We ran r2SCAN+rVV10 on Tl3SrBr5 in P41 and found that its net spin moment is 0.00 μB per atom.

When EuMgAlO4 in R3m, no. 160 is calculated with r2SCAN, the calculated density is 5.19 g/cm^3, the E_hull (compound itself excluded from the hull) is 132 meV atom⁻¹ and the cohesive energy of the solid is 5.76 eV per atom.

We ran PBE on LuReO2N2 in Cmcm and found that its calculated density is 7.37 g/cm^3, its E_hull (compound itself excluded from the hull) is 214 meV atom⁻¹ and its cohesive energy of the solid is 6.25 eV per atom.

We ran HSE06 on beta-sodium metavanadate in Pnma, no. 62 and found that its calculated direct gap Eg^dir is 4.75 eV. In experiments on NaVO3 (C2/c), the band gap is 3.1 eV (powder, 295 K, diffuse reflectance).

We ran r2SCAN on K2CuF4 in P21/c (remark: the magnetic order is undecided) and found that its maximum on-site magnetic moment is 0.75 Bohr magnetons, its magnetization is 0.10 T and its E(lowest non-FM order) − E(FM) is 0.0 meV per magnetic atom.

We ran r2SCAN on LaCuSb2 in P4/nmm, no. 129 (no spin) and found that its atomic volume is 25.1 Å³/atom.

We ran r2SCAN+rVV10 on As2O in Pmmn, no. 59 and found that its atomic volume is 20.9 Å³/atom.

When LiVO2 in C2/m, no. 12 is calculated with constrained RPA (on PBEsol's bands without spin), the cRPA Hubbard U for the frontier d bands is 4.1 eV, the intra-atomic exchange parameter J_cRPA for the frontier d states is 0.45 eV, the U/W (cRPA, frontier d bands) is 1.83 and the ratio of the intersite electron-transfer energy cost to the hopping-induced orbital broadening is 1.27.